HSE06 gives N<sub>2</sub>SiZn (space group I-42d, No. 122) (biaxial ε<sub>∥</sub> = -1%, (001) plane) a calculated direct band gap of 4.866 eV.

HISS gives Al<sub>2</sub>Se<sub>4</sub>Zn (space group I-42m, No. 121) (biaxial ε<sub>∥</sub> = +2%, (110) plane) a calculated direct band gap of 3.300 eV, a total energy per atom referenced to zero strain of 6.404 meV atom⁻¹ and an average in-plane normal stress (+ tensile, − compressive) of 2.083 GPa. When unstrained Al2Se4Zn (I-4) is measured, the band gap is 3.5 eV (single crystal, 298 K).

DD-RSH-CAM gives tetragonal zircon BiO<sub>4</sub>V (space group I4<sub>1</sub>/amd, No. 141) a calculated direct band gap of 4.653 eV.

HISS+SOC gives FLaS (space group P6<sub>3</sub>/mmc, No. 194) a calculated direct band gap of 3.340 eV. Experimentally, FLaS (tetragonal, PbFCl type, P4/nmm) has an optical gap of 3.0 eV (diffuse reflectance).

HSE06 predicts that scheelite-type ScVO4 (space group I41/a) (+2% biaxial strain in the (110) plane) has a calculated direct band gap of 3.776 eV. Experimentally, unstrained ScVO4 (I41/amd) has an optical gap of 3.49 eV (77 K, lowest band of the luminescence excitation spectrum).

DD-r2SCANH predicts that Ca<sub>2</sub>Cs<sub>4</sub>STe<sub>3</sub> (space group Cm, No. 8) (shear strain of +4.5% between the [001] and [010] directions) has a calculated direct band gap of 4.202 eV.

rVV10 predicts that WMoSSe3 (space group P3m1) has a calculated direct band gap of 0.842 eV.

GW (G0W0 from HSE06) gives AuC<sub>4</sub>CuRb<sub>2</sub> (space group Pmmm, No. 47) (pressurized to 1 GPa) a calculated direct band gap of 3.567 eV.

HSE06 predicts that GeKP (space group R3m, No. 160) has a calculated direct band gap of 1.770 eV.

rVV10 predicts that InS<sub>3</sub>Sn (space group P-31m, No. 162) (at the lattice parameters of InGeS<sub>3</sub>) (remark: doubtful: the gap is so narrow that the bands may be crossed or inverted) has a calculated direct band gap of 0.821 eV.

LDA predicts that MgCd2Se3 (space group Cmc21) (-2% biaxial strain in the (001) plane) has a calculated direct band gap of 0.984 eV.

TPSS gives Br<sub>3</sub>CsRb<sub>2</sub> (space group P-3m1, No. 164) (at the lattice parameters of CsRb<sub>2</sub>Cl<sub>3</sub>) a calculated direct band gap of 5.032 eV.